{"compound": "tetragonal Ag3Zr2", "space_group": "P4/nmm", "system": "-1% biaxial strain in the (100) plane", "method": "r²SCAN", "theoretical band gap [eV]": 0.00}
{"compound": "Mn2AlB2 MAB phase", "space_group": "Cmmm", "system": "-2% uniaxial strain along [100]", "method": "r²SCAN", "density of states within about 0.2 eV of the Fermi level [states/eV per atom]": 0.309, "spin polarisation near the Fermi level [%]": 71.57, "largest spin moment on one atom [μB]": 0.542, "energy relative to the unstrained cell [meV/atom]": 4.378, "uniaxial stress, positive in tension [GPa]": -8.239, "expt.": "unstrained Mn2AlB2 (Cmmm): ordered moment 0.71 μB (for Mn, 1.6 K, neutron powder diffraction)"}
{"compound": "orthorhombic ScLa2", "space_group": "Cmcm", "method": "r²SCAN", "density of states within about 0.4 eV of the Fermi level [states/eV per atom]": 1.629, "Drude plasma energy (mean over directions) [eV]": 3.263, "resistivity times mean free path, ρλ (mean over directions) [10⁻¹⁶ Ω m²]": 13.25}
{"compound": "MgCdZn3Se5", "space_group": "R3m", "method": "SG4", "theoretical smallest direct gap [eV]": 1.059}